Q: What does GW (G0W0@PBE) give for tetragonal ordered Mg₀.₅Zn₀.₅O (P4/mmm) (+1.5% biaxial strain in (001), no Poisson relaxation)?
A: The calculated direct gap E_g,dir is 4.259 eV.
Measurements on Mg0.5Zn0.5O (alloy, P63mc) find a band gap of 4.5 eV (film).

Q: What does DFT-HSE06 give for trigonal Ba₂SrTi₃O₉ (P3̄m1)?
A: The calculated direct gap E_g,dir is 3.410 eV.

Q: What does GLLB-SC give for CsPbFBr2 (P4/mmm)?
A: The calculated direct gap E_g,dir is 3.022 eV.

Task: estimate the PBE0@PBE result for rhombohedral SnHfO₃ (R3̄) ((0001) in-plane biaxial strain of -3%).
Answer: calculated direct gap E_g,dir 4.787 eV

Task: estimate the HSE03 result for a freestanding sheet of ordered W₀.₅Mo₀.₅S₂ (keeping the WMoSe₄ lattice).
Answer: calculated direct gap E_g,dir 1.741 eV

Task: estimate the DFT-HSE06 result for monoclinic AuGaCl₄ (C2/m).
Answer: calculated direct gap E_g,dir 2.708 eV

Task: estimate the PBE0@PBE result for tetragonal CsLiSnN₂ (P4̄m2) ((001) in-plane biaxial strain of -0.5%).
Answer: calculated direct gap E_g,dir 2.562 eV

Task: estimate the PBEsol0 result for tetragonal Cu₂CdGeSe₄ ((001) in-plane biaxial strain of -1.2%).
Answer: calculated direct gap E_g,dir 1.172 eV
Measurements on unstrained Cu2CdGeSe4 (tetragonal stannite, I-42m) find a band gap of 1.2 eV (single crystal, 300 K, optical absorption).

Q: What does DFT-HSE06 give for trigonal ZrSe₂ (P3̄m1) (at p = 3 GPa)?
A: The calculated direct gap E_g,dir is 1.424 eV.
In experiments on ZrSe2 (P-3m1) at ambient pressure, the smallest direct gap is 1.61 eV.

Task: estimate the DFT (LDA) result for monoclinic ordered InGa₀.₅Al₀.₅O₃ (Cm) ((001) in-plane biaxial strain of +1%).
Answer: calculated direct gap E_g,dir 1.202 eV

Task: estimate the LDA (VWN) result for rhombohedral SnSb₂Te₄ (R3̄m) (remark: doubtful: the gap is so narrow that the bands may be crossed or inverted).
Answer: calculated direct gap E_g,dir 0.022 eV

Q: What does optB86b-vdW give for Ga3PAs2 (P3m1) (-1.5% biaxial strain in the (0001) plane)?
A: The calculated direct gap E_g,dir is 0.560 eV.

Task: estimate the DFT-PBE result for NbVO5 (Cm) (+3% biaxial strain in the (001) plane, other dimensions held).
Answer: calculated direct gap E_g,dir 1.757 eV

Q: What does HSE06@PBE give for monoclinic Pb₃SnO₄ (Pm) (+2% biaxial strain in (001), no Poisson relaxation)?
A: The calculated direct gap E_g,dir is 2.490 eV.

Q: What does DFT-PBE give for rhombohedral ordered Na₀.₅Li₀.₅Cl₀.₅Br₀.₅ (R3m) (uniaxial ε_[0001] = -2.25%, ε_⊥ = 0)?
A: The calculated direct gap E_g,dir is 4.631 eV.

Q: What does HSE06@PBE give for tetragonal Na₃Cl₂F (I4/mmm)?
A: The calculated direct gap E_g,dir is 6.361 eV.